1. monoclinic TiNb<sub>2</sub>C<sub>2</sub> [C2/c]: SG4 calculated band gap 0.0 eV
2. orthorhombic Cr<sub>5</sub>MnRh<sub>6</sub> [Cmmm], (010) face, 16.9 Å film: DFT-PBEsol (remark: not the ground state; doubtful) mean distance to the nearest neighbour 2.564 Å, distance between the film's outermost nuclei 15.14 Å, shortest distance between two atoms 2.501 Å
3. trigonal Zr<sub>6</sub>GeSb<sub>2</sub> [P31m], neutral V<sub>Sb</sub> center, 27-atom cell, from the pure elements: r2SCAN+SOC (remark: doubtful: it includes the strain energy of another functional's geometry) defect formation energy 4.4 eV
4. Sn2Si2CGe3 [Cmm2], neutral Si vacancy (next to 1 C), 32-atom cell: DFT-r2SCAN (remark: doubtful: the result may have an error that comes from the set-up or the analysis) mean outward shift of the defect site's first shell of neighbours 0.474 Å
5. tetragonal LaRhPdSbAs [P4/nmm], (100) face, 17.9 Å film: r2SCAN+SOC work function 4.1 eV
6. YCd7Se8 [Fmm2], close pair: DFT-r2SCAN (remark: doubtful) interaction energy of the pair (negative for attraction) 0.898 eV
7. monoclinic Ta<sub>3</sub>WSe<sub>8</sub> [Cm]: mBEEF density of states within about 0.4 eV of the Fermi level 0.434 states/eV per atom
8. tetragonal Cu<sub>6</sub>MnWSe<sub>8</sub> [P-4m2], P<sub>Se</sub> center (next to 3 Cu and 1 Mn), 1 in 16: DFT-r2SCAN net spin moment of the cell 5 μB, largest spin moment on one atom 3.552 μB
9. Ti3Ag2Al [P4/mmm]: DFT-HSE06 net moment 0.5 μB/atom
10. orthorhombic CsPbI<sub>3</sub> [Cmcm], neutral V<sub>Pb</sub> center, 30-atom cell: DFT-PBEsol (remark: doubtful: the moment doesn't fit the electron count, so bands are partly filled on this k-mesh) net spin moment of the cell 1.407 μB, largest spin moment on one atom 0.171 μB
11. monoclinic IrRhPt<sub>4</sub>Al<sub>8</sub> [P2/m]: HSEsol calculated band gap 0.0 eV
12. trigonal Pt<sub>2</sub>Cu [P3m1]: DFT-r2SCAN lattice constant a 5.443 Å, lattice constant c 6.654 Å
13. orthorhombic CsBi<sub>2</sub>F<sub>7</sub> [Cmmm], (100) face, 10.9 Å film: DFT-PBEsol electron affinity 3.0 eV
14. tetragonal V<sub>7</sub>Pd [I4/mmm]: r2SCAN+rVV10 density of states within about 0.4 eV of the Fermi level 0.983 states/eV per atom
15. monoclinic Ba<sub>2</sub>BiNbO<sub>6</sub> [C2/m], (010) face, 9.0 Å film: DFT (LDA) calculated band gap 0.8 eV; vs lab value: Ba2BiNbO6 (double perovskite, R-3): band gap 2.8 eV (film, 300 K, UV-vis-NIR absorption)
16. TaPtSe3Te [Cm], sheet, 3 layers: r2SCAN+D3(BJ) (remark: doubtful) work function 4.4 eV
17. rhombohedral Ti<sub>4</sub>C<sub>3</sub>Bi [R-3m], (11-20) face, 7.9 Å film: DFT-r2SCAN mean distance to the nearest neighbour 2.166 Å, distance between the film's outermost nuclei 7.474 Å, shortest distance between two atoms 1.929 Å
18. hexagonal Y<sub>5</sub>Ge<sub>3</sub>C [P6<sub>3</sub>/mcm], Si<sub>Ge</sub> center, 1 in 12: DFT-PBEsol substitution energy 0.4 eV
19. monoclinic PbMn<sub>2</sub>I<sub>6</sub> [C2/m]: MS0 calculated band gap 2.5 eV
20. LaOBr [P4/nmm], (100) surface, 12.3 Å film: DFT-HSE06 electron affinity 1.4 eV
21. Al2BAs3 [I-4m2]: DFT-HSE06 calculated band gap 1.5 eV
22. CdZn4O5 [I-4], (100) surface, 14.7 Å film: WC (remark: doubtful: it includes the strain energy of another functional's geometry) surface energy 1.6 J/m2
23. orthorhombic GaAlS<sub>3</sub> [Pnma], (010) face, 3.6 Å film: DFT (LDA) ionization energy 6.5 eV
24. trigonal GaPbIO<sub>6</sub> [P312], (11-20) face, 10.3 Å film: DFT-PBEsol electron affinity 5.4 eV
25. CeTi2O6 [P-31m], neutral F interstitial, 27-atom cell: DFT-r2SCAN net spin moment of the cell 1 μB, largest spin moment on one atom 0.461 μB
26. thortveitite-type In<sub>2</sub>Ge<sub>2</sub>O<sub>7</sub>, Zr<sub>In</sub> center, 1 in 6: DFT-HSE06 calculated widest gap near the Fermi level 3.723 eV, calculated gap between filled and empty levels 0.000 eV; vs lab value: undoped In2Ge2O7 (C2/m): band gap 4.43 eV
27. tetragonal La<sub>2</sub>Rh<sub>4</sub>AlGe<sub>3</sub> [P-4m2]: DFT-HSE06 density of states within about 0.4 eV of the Fermi level 0.509 states/eV per atom
28. orthorhombic Mg<sub>2</sub>Pt<sub>3</sub>Al [Cmmm]: r2SCAN+D3(BJ) density of states within about 0.4 eV of the Fermi level 0.224 states/eV per atom
29. tetragonal Co<sub>3</sub>Ga<sub>2</sub>Al [P4/mmm], (110) face, 6.0 Å film: DFT-PBEsol surface energy 2.0 J/m2
30. monoclinic Zn<sub>3</sub>SeTe<sub>2</sub> [Cc], (010) face, 18.8 Å film: r2SCAN+D4 surface energy 0.5 J/m2
31. cubic ScRu<sub>2</sub>Bi [Fm-3m]: DFT (LDA) calculated band gap 0.0 eV
32. trigonal Zn<sub>3</sub>RuOs<sub>2</sub>F<sub>18</sub> [P3]: SOGGA volume 13 Å³/atom